First-principles data

Formula & Symmetry & Case & Theory & Result & lab value \\
\hline
hexagonal Ni$_7$Al$_2$Ge$_2$ & P-6m2 & -2.25% biaxial strain in the (0001) plane & DFT-PBEsol & a-axis lattice constant 3.847 Å; c lattice constant 9.917 Å; ρ$_{calc}$ 7.970 g/cm³; mean nearest-neighbour distance 2.334 Å; d$_{min}$(Ni–first shell) 2.221 Å; longest Ni–neighbour distance in the first coordination sphere 2.623 Å & - \\
tellurium-I & - & +1.5% biaxial strain in the (0001) plane & PBE+D3(BJ) & a-axis lattice constant 4.361 Å; c lattice constant 5.886 Å; ρ$_{calc}$ 6.556 g/cm³; mean nearest-neighbour distance 2.931 Å; d$_{min}$(Te–first shell) 2.931 Å; longest Te–neighbour distance in the first coordination sphere 2.931 Å & unstrained Te (hexagonal-rhombohedral, P3121): density = 6.24 g/cm³ (293 K); unstrained Te (trigonal (A8), P3121): a = 4.457, c = 5.927 Å \\
monoclinic Ta$_3$SbO$_{10}$ & Pm & -1.6% uniaxial strain along [100] & DFT-PBEsol & a-axis lattice constant 5.200 Å; unit-cell edge length b 3.534 Å; c lattice constant 12.47 Å; ρ$_{calc}$ 5.977 g/cm³; mean nearest-neighbour distance 1.881 Å; d$_{min}$(O–first shell) 1.823 Å & - \\
Cu3Mn & Pmmm & +1.5% biaxial strain in the (001) plane & DFT-PBEsol & a-axis lattice constant 2.543 Å; unit-cell edge length b 3.731 Å; c lattice constant 5.063 Å; ρ$_{calc}$ 8.491 g/cm³; mean nearest-neighbour distance 2.513 Å; d$_{min}$(Mn–first shell) 2.531 Å & - \\
rhombohedral Al$_2$NP & R3m & - & DFT-PBEsol & a-axis lattice constant 3.446 Å; c lattice constant 17.43 Å; ρ$_{calc}$ 2.749 g/cm³; mean nearest-neighbour distance 2.027 Å & - \\
Sr2NbSnO6 & P4/mmm & at 12 GPa & DFT-PBEsol & a-axis lattice constant 5.615 Å; c lattice constant 3.956 Å; ρ$_{calc}$ 6.428 g/cm³; mean nearest-neighbour distance 2.144 Å; average nearest-neighbor distance at the 6-coordinate Sn site 1.986 Å & - \\
monoclinic SnGeSe$_2$ & Pm & - & DFT-PBEsol & a-axis lattice constant 4.175 Å; unit-cell edge length b 4.062 Å; c lattice constant 5.848 Å; ρ$_{calc}$ 5.851 g/cm³; mean nearest-neighbour distance 2.701 Å; conventional unit cell angle β 91.23 degrees & - \\
NiAs-type nickel antimonide & - & started as P63/mmc & DFT-PBE & a-axis lattice constant 3.965 Å; c lattice constant 5.155 Å; ρ$_{calc}$ 8.540 g/cm³; mean nearest-neighbour distance 2.602 Å; minimum distance from Ni to any other atom 2.577 Å & a = 3.942, c = 5.155 Å (NiAs type (B8), 50 at.% Sb), density = 8.639 g/cm³ (breithauptite, X-ray density) \\
monoclinic Sr$_3$Hf$_3$Al$_{16}$ & C2/m & -2% biaxial strain in the (001) plane & DFT-PBE & a-axis lattice constant 27.30 Å; unit-cell edge length b 4.402 Å; c lattice constant 7.506 Å; ρ$_{calc}$ 4.548 g/cm³; mean nearest-neighbour distance 2.701 Å; d$_{min}$(Al–first shell) 2.508 Å & - \\
rhombohedral Sn$_2$GeSiO$_8$ & R3m & - & DFT-PBE & a-axis lattice constant 5.872 Å; c lattice constant 28.87 Å; ρ$_{calc}$ 2.694 g/cm³; mean nearest-neighbour distance 1.718 Å & - \\
rhombohedral NbV$_2$MoS$_6$ & R3 & +1% biaxial strain in the (0001) plane & DFT-PBEsol & a-axis lattice constant 5.710 Å; c lattice constant 17.21 Å; ρ$_{calc}$ 4.952 g/cm³; mean nearest-neighbour distance 2.361 Å; d$_{min}$(Nb–first shell) 2.413 Å; longest Nb–neighbour distance in the first coordination sphere 2.473 Å & - \\
monoclinic SnGe$_4$SiN$_8$ & Pm & -0.8% uniaxial strain along [100] & DFT-PBEsol & a-axis lattice constant 7.996 Å; unit-cell edge length b 3.110 Å; c lattice constant 8.161 Å; ρ$_{calc}$ 5.152 g/cm³; mean nearest-neighbour distance 1.820 Å; d$_{min}$(Ge–first shell) 1.803 Å & - \\
hexagonal TlScS$_2$ & P6$_3$/mmc & -1% biaxial strain in the (0001) plane & DFT-PBEsol & a-axis lattice constant 3.691 Å; c lattice constant 14.83 Å; ρ$_{calc}$ 5.951 g/cm³; mean nearest-neighbour distance 2.704 Å; d$_{min}$(Sc–first shell) 2.567 Å; longest Sc–neighbour distance in the first coordination sphere 2.567 Å & unstrained TlScS2 (P63/mmc): a = 3.761, c = 14.942 Å (powder) \\
tetragonal Li$_8$MgMn$_3$Ir$_4$ & P-42m & - & DFT-PBE & a-axis lattice constant 5.927 Å; c lattice constant 6.238 Å & - \\
rhombohedral ScAlN$_2$ & R3m & at 1.5 GPa & DFT-PBEsol & a-axis lattice constant 3.240 Å; c lattice constant 16.16 Å; ρ$_{calc}$ 3.389 g/cm³; mean nearest-neighbour distance 1.942 Å & - \\
elpasolite CLLC & Fm-3m & at 1.5 GPa & DFT-PBE & a-axis lattice constant 10.61 Å; ρ$_{calc}$ 3.477 g/cm³; mean nearest-neighbour distance 2.810 Å; average nearest-neighbor distance at the 6-coordinate La site 2.754 Å & Cs2LiLaCl6 (elpasolite (cubic K2NaAlF6 type), Fm-3m) at ambient pressure: a = 10.724 Å (powder X-ray diffraction); Cs2LiLaCl6 (elpasolite, Fm-3m): density = 3.3 g/cm³ (single crystal, Ce-doped) \\
monoclinic Rb$_4$Co$_2$O$_5$ & C2/c & - & PBE+U & a-axis lattice constant 7.051 Å; unit-cell edge length b 17.64 Å; c lattice constant 7.420 Å; conventional unit cell angle β 104.3 degrees & - \\
tetragonal HfZrSi$_2$O$_8$ & I-4m2 & - & DFT-PBEsol & a-axis lattice constant 6.599 Å; c lattice constant 5.972 Å; ρ$_{calc}$ 5.796 g/cm³; mean nearest-neighbour distance 1.712 Å & - \\
GaInN2 & R-3m & -2.4% biaxial strain in the (0001) plane & DFT-PBEsol & a-axis lattice constant 3.063 Å; c lattice constant 15.63 Å; ρ$_{calc}$ 8.340 g/cm³; mean nearest-neighbour distance 2.160 Å; d$_{min}$(In–first shell) 2.275 Å; longest In–neighbour distance in the first coordination sphere 2.275 Å & - \\
orthorhombic Ge$_2$SSe & Pmn2$_1$ & - & rev-vdW-DF2 & a-axis lattice constant 3.782 Å; unit-cell edge length b 10.79 Å; c lattice constant 4.374 Å; ρ$_{calc}$ 4.770 g/cm³; mean nearest-neighbour distance 2.513 Å & - \\
monoclinic In$_6$Se$_7$ & P2$_1$/m & -2.25% biaxial strain in the (100) plane & DFT-PBEsol & a-axis lattice constant 9.582 Å; unit-cell edge length b 3.978 Å; c lattice constant 17.11 Å; ρ$_{calc}$ 6.424 g/cm³; mean nearest-neighbour distance 2.711 Å; d$_{min}$(Se–first shell) 2.651 Å & In6Se7 (P21/m): a = 9.433, b = 4.068 Å (300 K, powder X-ray diffraction, on the paper's own axes) \\
orthorhombic Pb$_2$ZrTiO$_6$ (PZT 50/50) & Imm2 & - & DFT-PBE & a-axis lattice constant 5.805 Å; unit-cell edge length b 8.104 Å; c lattice constant 5.911 Å; ρ$_{calc}$ 7.758 g/cm³; mean nearest-neighbour distance 2.044 Å; d$_{min}$(Zr–first shell) 2.007 Å & - \\
monoclinic BaHg$_2$Si$_2$Se$_7$ & Pc & - & DFT-PBEsol & a-axis lattice constant 7.106 Å; unit-cell edge length b 7.561 Å; c lattice constant 14.45 Å; ρ$_{calc}$ 5.512 g/cm³; mean nearest-neighbour distance 2.423 Å; conventional unit cell angle β 117.0 degrees & - \\
tetragonal CaSrTi$_2$O$_6$ & P4/mmm & - & DFT-r2SCAN & a-axis lattice constant 3.886 Å; c lattice constant 7.769 Å; ρ$_{calc}$ 4.520 g/cm³; mean nearest-neighbour distance 2.096 Å; d$_{min}$(O–first shell) 1.918 Å; longest O–neighbour distance in the first coordination sphere 1.967 Å & - \\
orthorhombic nickel germanide & - & -1% uniaxial strain along [010] & DFT-PBE & a-axis lattice constant 5.424 Å; unit-cell edge length b 3.446 Å; c lattice constant 5.866 Å; ρ$_{calc}$ 7.956 g/cm³; mean nearest-neighbour distance 2.355 Å; d$_{min}$(Ni–first shell) 2.355 Å & NiGe (Pnma): a = 5.381, b = 3.428, c = 5.811 Å (diffraction, on the paper's own axes) \\
rhombohedral Cd$_6$HgTe$_7$ & R3m & - & DFT-PBE & a-axis lattice constant 4.686 Å; c lattice constant 80.26 Å; ρ$_{calc}$ 5.772 g/cm³; mean nearest-neighbour distance 2.867 Å & - \\
tetragonal HgZn$_2$Sn$_3$P$_6$ & P-4m2 & +2% biaxial strain in the (110) plane & DFT-PBE & a-axis lattice constant 4.085 Å; c lattice constant 17.76 Å; ρ$_{calc}$ 4.896 g/cm³; mean nearest-neighbour distance 2.497 Å; d$_{min}$(Zn–first shell) 2.423 Å; longest Zn–neighbour distance in the first coordination sphere 2.424 Å & - \\
Hf6Mn16GeSi6 & R3m & - & DFT-PBE & a-axis lattice constant 8.216 Å; c lattice constant 20.11 Å & - \\
Ag2NiSn & Pm & - & DFT-PBEsol & a-axis lattice constant 5.194 Å; unit-cell edge length b 4.446 Å; c lattice constant 5.652 Å; ρ$_{calc}$ 10.00 g/cm³; mean nearest-neighbour distance 2.688 Å; conventional unit cell angle β 90.30 degrees & - \\
trigonal InAl$_2$Bi$_3$ & P3m1 & - & DFT-PBEsol & a-axis lattice constant 4.582 Å; c lattice constant 11.20 Å; ρ$_{calc}$ 6.488 g/cm³; mean nearest-neighbour distance 2.772 Å & - \\
tetragonal SbCoS$_3$ & P4mm & at 2.5 GPa & DFT-PBEsol & a-axis lattice constant 4.155 Å; c lattice constant 5.195 Å; ρ$_{calc}$ 5.128 g/cm³; mean nearest-neighbour distance 2.253 Å; d$_{min}$(Sb–first shell) 2.665 Å; longest Sb–neighbour distance in the first coordination sphere 2.665 Å & - \\
Ge$_4$NH$_4$Cl & - & sheet & DFT-PBEsol & a-axis lattice constant 4.740 Å; unit-cell edge length b 6.815 Å; thickness between the outermost atoms 4.116 Å & - \\